tetragonal CsInF2Cl2 (No. 123) by RS-DDH -> calculated lowest direct bandgap 6.717 eV, median energy of optical excitations 13.99 eV
CaZnP (C2/m) by DFT (LDA) -> calculated lowest direct bandgap 0.669 eV
trigonal ZrSn3S7Se (No. 156) by DFT-HSE06 -> calculated lowest direct bandgap 1.982 eV, m_h* (harmonic average over directions) 0.529 m_0
monoclinic ordered Ga0.75Al0.25N (No. 8) by optB88-vdW -> calculated lowest direct bandgap 1.084 eV; vs measured: Ga0.75Al0.25N (alloy, P63mc): band gap = 3.95 eV (film, 106 nm, 300 K, spectroscopic ellipsometry)
rhombohedral Sr2AgAs (No. 166), on the lattice of Sr2AgP by DFT-r2SCAN -> calculated lowest direct bandgap 0.603 eV
trigonal AlBPSb (No. 156), +2% biaxial strain in the (0001) plane by DFT-PBEsol -> calculated lowest direct bandgap 0.847 eV
cubic Cs2LiSbBr6 (No. 225) by WC -> calculated lowest direct bandgap 2.637 eV
orthorhombic Zn4SSe2Te (No. 38) by DFT (LDA) -> calculated lowest direct bandgap 0.527 eV
Ga2AlAsTe3 (Cm) by DFT-HSE06 -> calculated lowest direct bandgap 0.783 eV
orthorhombic ScWN3 (No. 40), on the lattice of YWN3 by DD-RSH-CAM -> calculated lowest direct bandgap 2.257 eV
cubic LiTaOsGe (No. 216) by DFT-PBEsol -> calculated lowest direct bandgap 1.617 eV
Tl2SCl6 (Fm-3m) by DD-r2SCANH -> calculated lowest direct bandgap 3.539 eV
monoclinic ZrO2 (No. 14) by DFT-HSE06 -> calculated lowest direct bandgap 5.258 eV; vs measured: smallest direct gap = 5.3 eV (monoclinic, electron energy loss spectroscopy)
Mg2SeTe (R-3m), at 1 GPa by DFT-PBEsol -> calculated lowest direct bandgap 1.358 eV
orthorhombic Ga2Sc2BN5 (No. 44) by DFT-HSE06 -> calculated lowest direct bandgap 3.102 eV
tetragonal Ge5Si (No. 119), -0.8% biaxial strain in the (001) plane by DFT-HSE06 -> calculated lowest direct bandgap 1.146 eV, strain energy 1.994 meV per atom, mean in-plane stress (negative in compression) -1.315 GPa